rev-vdW-DF2 run on monoclinic ordered Sn0.5Ge0.5Te (No. 8), (010) slab, 8.6 Å film finished: ionization potential (IP) = 4.56 eV
DFT-PBE run on SnSiO4 (P21), (100) surface, 9.3 Å film finished: ionization potential (IP) = 8.12 eV
PBE+D3(BJ) run on 3R-tungsten disulfide, 2D sheet, 3 layers (remark: doubtful) finished: ionization potential (IP) = 5.16 eV; vs observed: WS2 (R3m): ionisation energy 5.74 eV (film, 1 layer)
HSE06@PBE run on cubic tin disulfide (No. 227), (001) slab, 7.9 Å film finished: ionization potential (IP) = 6.61 eV; vs observed: SnS2 (2H polytype, hexagonal layered, P-3m1): ionisation energy 6.44 eV (single crystal, (001) face, 300 K, XPS valence band and secondary electron cut-off)
PBE+D3(BJ) run on tetragonal Cl1 H4 Rb5 (No. 139), (001) slab, 6.2 Å film finished: ionization potential (IP) = 3.58 eV
DFT-PBEsol run on GeSSe, sheet (remark: doubtful) finished: ionization potential (IP) = 5.70 eV
DFT-PBE run on tetragonal ordered Sc0.5In0.5N (No. 123), (110) slab, 11.4 Å film finished: ionization potential (IP) = 3.76 eV
DFT-PBE run on ZnTe (P6422), (10-10) surface, 9.9 Å film finished: ionization potential (IP) = 4.83 eV; vs observed: ZnTe (cubic): ionisation energy 5.76 eV (298 K, photoelectric threshold)
RPBE run on tetragonal lanthanum copper oxyselenide (No. 129), (100) slab, 6.0 Å film finished: ionization potential (IP) = 3.02 eV
revPBE+D3 run on rhombohedral antimony telluride (No. 166), 2D sheet, 3 layers finished: ionization potential (IP) = 4.60 eV
DFT-PBEsol run on tetragonal ordered Al0.2Sc0.8N (No. 87), (100) slab, 6.9 Å film finished: ionization potential (IP) = 3.64 eV
DFT-r2SCAN run on tetragonal WO3 (P4/ncc), (100) surface, 5.3 Å film finished: ionization potential (IP) = 8.77 eV
HSE06@PBE run on WMoS2Se2 (Cm), sheet, 1 layer finished: ionization potential (IP) = 5.63 eV
rev-vdW-DF2 run on Bi2SbGaTe6 (Cm), sheet, 1 layer (remark: doubtful) finished: ionization potential (IP) = 5.32 eV
revPBE run on orthorhombic La1 O1 S1 (No. 64), (110) slab, 8.2 Å film finished: ionization potential (IP) = 3.43 eV
PBE+D3 run on orthorhombic rubidium sulfide (No. 62), (010) slab, 5.0 Å film finished: ionization potential (IP) = 1.81 eV
HSE06@PBE run on orthorhombic ordered Mg0.5Zn0.5O (No. 26), (010) slab, 16.8 Å film finished: ionization potential (IP) = 6.64 eV
DFT (LDA) run on α-quartz beryllium fluoride (No. 152), (0001) slab, 10.6 Å film finished: ionization potential (IP) = 9.22 eV
DFT-PBEsol run on anti-K2NiF4-type Sr4Sb2O, (100) slab, 9.9 Å film finished: ionization potential (IP) = 2.82 eV
DFT-HSE06 run on SrCeO3 (P3m1), (11-20) surface, 5.8 Å film finished: ionization potential (IP) = 5.10 eV
rev-vdW-DF2 run on monoclinic Nb1 Re1 S6 W1 (No. 8), 2D sheet, 1 layer finished: ionization potential (IP) = 5.93 eV
PBE+U run on rhombohedral Bi2 Mn1 Te4 (No. 166), 2D sheet, 2 layers finished: ionization potential (IP) = 4.59 eV
optB88-vdW run on monoclinic ordered WS0.5Se1.5 (No. 12), 2D sheet, 1 layer (remark: doubtful) finished: ionization potential (IP) = 5.59 eV
DFT-PBE run on halite (sodium chloride), (110) slab, 10.0 Å film finished: ionization potential (IP) = 6.22 eV; vs observed: NaCl (Fm-3m): ionisation energy 9 eV
DFT-PBE run on chalcopyrite lithium gallium telluride, (110) slab, 4.5 Å film finished: ionization potential (IP) = 5.87 eV
HSE06@PBE run on rhombohedral gallium(II) sulfide (No. 160), 2D sheet, 1 layer finished: ionization potential (IP) = 6.81 eV; vs observed: GaS (P63/mmc): ionisation energy 6.5 eV
PBE+D3(BJ) run on wurtzite zinc selenide, (10-10) slab, 10.3 Å film finished: ionization potential (IP) = 5.71 eV; vs observed: ZnSe (phase not stated): ionisation energy 6.82 eV (photothreshold)
DFT-r2SCAN run on trigonal H3 I1 Sr2 (No. 164), (11-20) slab, 10.6 Å film finished: ionization potential (IP) = 3.79 eV
DFT (LDA) run on Hg2SSe (P3m1), (11-20) surface, 4.3 Å film finished: ionization potential (IP) = 5.72 eV
r²SCAN+D3(BJ) run on trigonal ordered GaTe0.5Se0.5 (No. 164), 2D sheet, 3 layers (remark: doubtful) finished: ionization potential (IP) = 5.10 eV
DFT-PBEsol run on Sb2AsPO8, sheet (remark: doubtful) finished: ionization potential (IP) = 6.58 eV
PBEsol+D3 run on trigonal tellurium (No. 152), (0001) slab, 11.9 Å film finished: ionization potential (IP) = 5.19 eV; vs observed: Te (P3121): ionisation energy 4.9 eV (photoemission threshold)